Calculated properties

formula & symmetry & system & observed & theory & remark & bulk modulus B0 [GPa] \\
\hline
GaIn3Sb4 & No. 215 & - & - & PBE & - & 38 \\
ZrO2 (zirconium(IV) oxide) & No. 137 & - & ZrO2 (phase not stated): bulk modulus = 212 GPa & PBEsol & - & 191 \\
Ta2LiNaO6 & No. 65 & - & - & MACE-MPA-0 (machine-learned potential) & - & 144 \\
KI & Pm-3m & - & bulk modulus = 24.2 GPa (8-coordinate, high-pressure phase) & MS2 & - & 14 \\
Rb5Cd2As3 & I4/mmm & - & - & PET-OMat-S (machine-learned potential) & - & 18 \\
In2PSb & P-4m2 & - & - & PET-MAD-S 1.6 (machine-learned potential) & - & 53 \\
GaCsF4 & No. 119 & - & - & LDA & - & 29 \\
Sn2Sr & No. 212 & - & - & PET-MAD-S 1.6 (machine-learned potential) & - & 38 \\
Mg4HfSiO8 & F-43m & - & - & MACE-MPA-0+D3(BJ) (machine-learned potential) & - & 157 \\
Rh3Mo & No. 221 & - & - & MACE-MPA-0 (machine-learned potential) & - & 294 \\
CrTiCN & Cm & - & - & MACE-MPA-0 (machine-learned potential) & - & 229 \\
BaSrAsCl & P4/mmm & - & - & PBEsol & - & 37 \\
Al3Ga2Ni5 & No. 123 & - & - & PET-OMat-S (machine-learned potential) & - & 154 \\
hcp Pd & P63/mmc & - & Pd (Fm-3m): bulk modulus = 189 GPa (isothermal) & PBE & - & 167 \\
Sc3PbC & Pm-3m & - & - & PBE & - & 97 \\
alpha-trisilicon tetranitride & - & - & bulk modulus = 228.5 GPa (powder, 295 K, X-ray diffraction under static compression to 48 GPa) & MACE-MPA-0 (machine-learned potential) & - & 223 \\
NbTaGa2O8 & No. 119 & - & - & MACE-MPA-0 (machine-learned potential) & - & 217 \\
Nb2TaVO8 & Cmm2 & - & - & PET-OMat-S (machine-learned potential) & not the ground state & 180 \\
Al2InSc2N5 & No. 166 & - & - & PET-OMat-S+D3(BJ) (machine-learned potential) & - & 210 \\
AlMg & No. 187 & - & - & MEAM (force field) & - & 50 \\
elemental barium-I & - & - & bulk modulus = 10.5 GPa & PET-OMAD-S (machine-learned potential) & - & 7 \\
CsSrI3 (cesium strontium iodide) & No. 221 & - & - & SevenNet-0+D3(BJ) (machine-learned potential) & - & 14 \\
Al5P2As2Sb & No. 119 & - & - & LDA & - & 76 \\
TaCaO3 & No. 221 & - & - & PBEsol & - & 203 \\
PdNi & No. 129 & - & - & EAM (force field) & - & 159 \\
Al3P2As & No. 119 & using the Ga3P2As cell parameters & - & MACE-MPA-0+D3(BJ) (machine-learned potential) & - & 96 \\
Cd2PI & No. 166 & - & - & MACE-MPA-0 (machine-learned potential) & - & 46 \\
ZnCd3Se4 & No. 8 & - & - & MACE-MPA-0 (machine-learned potential) & - & 43 \\
NbTa4C5 & No. 166 & - & - & PET-MAD-S 1.6 (machine-learned potential) & - & 247 \\
TiSiC2 & No. 156 & - & - & PET-MAD-S 1.6 (machine-learned potential) & - & 184 \\
W2CuO6 & No. 225 & - & - & PET-OMAD-S (machine-learned potential) & - & 236 \\
AlGaB2N4 & No. 156 & - & - & PET-MAD-S 1.6 (machine-learned potential) & - & 260 \\